Task: estimate the MACE-MPA-0 (machine-learned potential) result for HfZrMoN₃ (I4mm, #107).
Answer: enthalpy of formation -1.29 eV atom⁻¹

Task: estimate the PBE+D3 result for AgH₄GaO₄ (P2/m, #10).
Answer: enthalpy of formation -0.99 eV atom⁻¹

In experiments on Cu2SnS3 (Cc), the formation enthalpy is -263.8 kJ/mol, or -0.4557 eV/atom (powder, measured enthalpy of 2CuS + SnS reaction).
Task: estimate the DFT (PBEsol) result for Cu₂SnS₃ (Cc, #9) (remark: doubtful: it includes the strain energy of another functional's geometry).
Answer: enthalpy of formation -0.37 eV atom⁻¹

Q: What does PET-MAD-S 1.6 (machine-learned potential) give for AuAsF₄ (Cmmm, #65)?
A: The enthalpy of formation is -1.37 eV atom⁻¹.

Task: estimate the DFT (r2SCAN) result for MnGe₃SSe₃ (R3m, #160) (remark: doubtful: it includes the strain energy of another functional's geometry).
Answer: enthalpy of formation -0.32 eV atom⁻¹

Task: estimate the DFT (r2SCAN) result for KIn₂Ga (F-43m, #216).
Answer: enthalpy of formation -0.01 eV atom⁻¹

Q: What does SevenNet-l3i5 (machine-learned potential) give for In₂Ga (P-62m, #189)?
A: The enthalpy of formation is 0.04 eV atom⁻¹.

Q: What does DFT (PBE) give for ordered Mg₀.₂₅Cd₀.₂₅Zn₀.₅O (P3m1, #156) (30% unlike-species pairs, P3m1 ordering)?
A: The enthalpy of formation is -1.61 eV atom⁻¹.

Q: What does DFT (LDA) give for Fe3Pt2Ni3 (P4mm)?
A: The enthalpy of formation is -0.10 eV atom⁻¹.

Task: estimate the PBE+U result for GdAu₂Sb₂ (P2₁/m, #11).
Answer: enthalpy of formation -0.47 eV atom⁻¹

Q: What does DFT (PBE) give for ordered Si₀.₃₇₅Ge₀.₆₂₅ (Pm, #6) (remark: doubtful: it includes the strain energy of another functional's geometry)?
A: The enthalpy of formation is 0.03 eV atom⁻¹.

Q: What does DFT (PBEsol) give for ordered CsPbBr₁.₅I₁.₅ (Pmmm, #47) (remark: doubtful: it includes the strain energy of another functional's geometry)?
A: The enthalpy of formation is -1.26 eV atom⁻¹.

When Cu2GeSe3 (Cc) is measured, the formation enthalpy is -173.9 kJ/mol (powder, 298 K, EMF with a solid Cu+ electrolyte).
Task: estimate the SCAN result for Cu₂GeSe₃ (Cm, #8) (remark: doubtful: it includes the strain energy of another functional's geometry).
Answer: enthalpy of formation -0.20 eV atom⁻¹

Q: What does DFT (r2SCAN) give for Rb₅NaSe₃ (P-62m, #189)?
A: The enthalpy of formation is -1.11 eV atom⁻¹.

Task: estimate the DFT (PBE) result for trirutile ZnTa₂O₆.
Answer: enthalpy of formation -2.50 eV atom⁻¹

Task: estimate the DFT (PBE) result for ordered Hf₀.₂₅Zr₀.₇₅S₂ (Amm2, #38).
Answer: enthalpy of formation -1.32 eV atom⁻¹

Task: estimate the DFT (PBEsol) result for ordered W₀.₇₅Mo₀.₂₅Te₂ (P-6m2, #187) (remark: doubtful: it includes the strain energy of another functional's geometry).
Answer: enthalpy of formation -0.13 eV atom⁻¹

Q: What does SCAN give for Ba₄InNbO₈ (C2/m, #12) (remark: doubtful: it includes the strain energy of another functional's geometry)?
A: The enthalpy of formation is -2.90 eV atom⁻¹.

Q: What does AM05 give for HgGe₄S₅ (I4/mmm, #139) (remark: doubtful: it includes the strain energy of another functional's geometry)?
A: The enthalpy of formation is -0.16 eV atom⁻¹.

Q: What does LAK give for Cd8Se3Te5 (Pm) (Pm order with 46% unlike pairs) (remark: doubtful: it includes the strain energy of another functional's geometry)?
A: The enthalpy of formation is -0.67 eV atom⁻¹.

Q: What does DFT (PBE) give for HfSnO₄ (Cmmm, #65)?
A: The enthalpy of formation is -2.59 eV atom⁻¹.

Task: estimate the DFT (r2SCAN) result for AuLi₂AsS₄ (P-42m, #111) (remark: doubtful: it includes the strain energy of another functional's geometry).
Answer: enthalpy of formation -0.60 eV atom⁻¹

Q: What does DFT (PBEsol) give for Nb₃Mo₃C₄ (P4mm, #99)?
A: The enthalpy of formation is -0.34 eV atom⁻¹.

Q: What does DFT (PBE) give for MoSTe (Pm, #6) (remark: doubtful: it includes the strain energy of another functional's geometry)?
A: The enthalpy of formation is -0.54 eV atom⁻¹.